InHg$_{2}$AgTe$_{4}$ (I$\bar{4}$2m) by PET-OMat-S+D3(BJ) (machine-learned potential) -> lowest optical phonon at the zone centre (negative if imaginary) 21.38 cm⁻¹
SrCa3S4 (P4/mmm), +0.75% uniaxial strain along [110] by PET-OMat-S (machine-learned potential) (remark: without LO-TO splitting) -> highest zone-center phonon 281 cm⁻¹
ZnNi$_{2}$Pt (I$\bar{4}$m2) by MACE-MPA-0 (machine-learned potential) -> shear modulus (Hill average) 65.63 GPa, Young's modulus (Hill average) 176.0 GPa, elastic constant C11 236.6 GPa, elastic constant C12 151.5 GPa, elastic constant C13 163.3 GPa, elastic constant C33 233.1 GPa
RhCaSiN (P4/nmm) by PBEsol+DMFT -> largest lasting moment of a d shell in the paramagnet 0.032 μB, largest instantaneous moment of a d shell 1.062 μB, mass enhancement of the quasiparticles 1.033
IrTaGe (P$\bar{6}$2m) by DFT-r2SCAN -> density 15.90 g/cm³, mean distance to the nearest neighbour 2.539 Å, lattice constant a 6.486 Å, lattice constant c 3.834 Å, mean distance from the Ir site to its 12 nearest neighbours 2.804 Å
Al$_{2}$GaSbAs$_{2}$ (Imm2) by DFT (LDA) (remark: without LO-TO splitting) -> highest zone-center phonon 354 cm⁻¹
AlYZn4 (P6/mmm) by DFT-PBEsol -> bulk modulus 86 GPa
CdBe$_{3}$Se$_{2}$Te$_{2}$ (Fmm2) by DFT-r2SCAN -> hole mass (harmonic mean over directions) 0.308 m_e, highest zone-centre vibration of the computed cell 504.9 cm⁻¹, energy of mixing from Be2SeTe and Cd2SeTe in the P-4m2 structure 44.99 meV/atom
Ga$_{2}$Al$_{3}$Sb$_{2}$As$_{3}$ (Cm), -1% equibiaxial strain in (001) by DFT-PBEsol (remark: without LO-TO splitting) -> highest zone-center phonon 356 cm⁻¹
PdRuAs (P4/nmm) by DFT-PBEsol -> density of states within about 0.2 eV of the Fermi level 1.235 states/eV per atom, Drude plasma energy (mean over directions) 3.817 eV, Drude plasma energy (in the basal plane) 4.107 eV, Drude plasma energy (along c) 3.158 eV, resistivity times mean free path, ρλ (mean over directions) 9.533 10⁻¹⁶ Ω m², resistivity times mean free path, ρλ (in the basal plane) 8.498 10⁻¹⁶ Ω m²
Cd2HgZn2S5 (R3m) by GAM -> electron effective mass 0.14 electron masses
PtCa$_{2}$Se (R$\bar{3}$m) by TASK (remark: doubtful) -> hole mass (harmonic mean over directions) 0.412 m_e
AlHgSF (P3m1) by rVV10 -> shear modulus (Hill average) 10.35 GPa, Young's modulus (Hill average) 26.81 GPa, elastic constant C11 64.00 GPa, elastic constant C12 19.66 GPa, elastic constant C13 7.23 GPa
Hf$_{4}$CO$_{3}$ (Pm$\bar{3}$m) by MS0 -> formation energy -1.90 eV per atom
PtCa$_{4}$ (Pm$\bar{3}$m) by PET-OMat-S (machine-learned potential) -> volume 36.4 Å³ per atom
211 MAX phase AlTi$_{2}$C by DFT-PBEsol -> resistivity from phonons at 300 K (in the basal plane) 8.360 μΩ cm, resistivity from phonons at 300 K (along c) 34.09 μΩ cm, electron-phonon coupling constant λ 0.151, electrons' mean free path at 300 K 15.95 nm; vs measured: resistivity = 22.6 μΩ cm (298 K, electrical conductivity), resistivity = 36 μΩ cm (295 K)